Compound  Symmetry  System  Functional  Remark  Result  lab value
triclinic LiHFeAsO5  P-1, triclinic  magnesium substitutional on lithium, sublattice concentration 1/4  HSE06 hybrid DFT  not the ground state  calculated maximum gap around the Fermi energy 2.361 eV; calculated gap between the highest occupied and lowest unoccupied levels 0.284 eV; net spin magnetisation per cell 19 μB; maximum local spin moment 4.234 μB  -
K2Li4AsSb  Pmm2  -  DD-PBE0  -  calculated maximum gap around the Fermi energy 1.551 eV; calculated gap between the highest occupied and lowest unoccupied levels 1.551 eV  -
MnGa2Se4  I-4  Cr substituting for Mn, 1 in 5  DSH  -  calculated maximum gap around the Fermi energy 2.667 eV; calculated gap between the highest occupied and lowest unoccupied levels 2.667 eV; net spin magnetisation per cell 24 μB; maximum local spin moment 4.660 μB  MnGa2Se4 (I-4): optical gap = 2.5 eV (at 298 K, from a Tauc plot of absorption, on a single crystal)
orthorhombic NaKGeO3  Pna21, orthorhombic  -  r2SCAN meta-GGA  -  calculated maximum gap around the Fermi energy 3.928 eV; calculated gap between the highest occupied and lowest unoccupied levels 3.928 eV  -
rhombohedral perovskite AlLaO3  -  tungsten substitutional on lanthanum, sublattice concentration 1/8  optB86b-vdW  -  calculated maximum gap around the Fermi energy 2.461 eV; calculated gap between the highest occupied and lowest unoccupied levels 1.399 eV  undoped AlLaO3 (R-3c): band gap = 5.6 eV (single crystal, optical measurement)
monoclinic TiHfSc4O10  Cm, monoclinic  mercury substitutional on scandium (site 1 of 4), sublattice concentration 1/12  DD-r2SCANH  -  calculated maximum gap around the Fermi energy 3.221 eV; calculated gap between the highest occupied and lowest unoccupied levels 2.251 eV; net spin magnetisation per cell 1 μB; maximum local spin moment 0.393 μB  -
orthorhombic PdRa2O3  Immm, orthorhombic  neutral oxygen vacancy (next to 2 Pd), 30-site supercell  HSE06 hybrid DFT  doubtful  calculated maximum gap around the Fermi energy 0.918 eV  -
CaSnF6  Fm-3m  In substituting for Sn, 1 in 4  HSE06 hybrid DFT  -  calculated maximum gap around the Fermi energy 7.173 eV; calculated gap between the highest occupied and lowest unoccupied levels 0.677 eV; net spin magnetisation per cell 1 μB; maximum local spin moment 0.153 μB  -